* Pt$_{5}$InP [P4/mmm], (110)-plane biaxial strain: -1%: WC N(E) within ~0.2 eV of E$_{F}$ 0.185 states/eV per atom
* Zn$_{2}$SSe [P3m1], -1.5% [11$\bar{2}$0] uniaxial strain: GGA-PBEsol calculated min. direct gap 1.317 eV
* SrAl$_{2}$HfO$_{6}$ [R32], external pressure of 12 GPa: HSE06@PBE calculated min. direct gap 5.853 eV
* WSeS [P-6m2], -2.25% uniaxial strain along [11-20]: PBE+D3(BJ) V/N 18.3 Å³/atom
* HfSnS$_{4}$ [P3m1]: GGA-PBE (remark: doubtful: it includes the strain energy of another functional's geometry) formation energy per atom -1.00 eV/atom
* GaB$_{3}$N$_{3}$As [Pmm2]: PBE+D3(BJ) minimum optical phonon frequency ω$_{min}$ at the Γ point (imaginary modes negative) -127.3 1/cm
* SnSi$_{2}$O$_{6}$ [C222]: SevenNet-0 (machine-learned potential) formation energy per atom -2.32 eV/atom
* fcc La: GGA-PBEsol V/N 33.4 Å³/atom [observed: volume = 37.13 Å³/atom (diffraction)]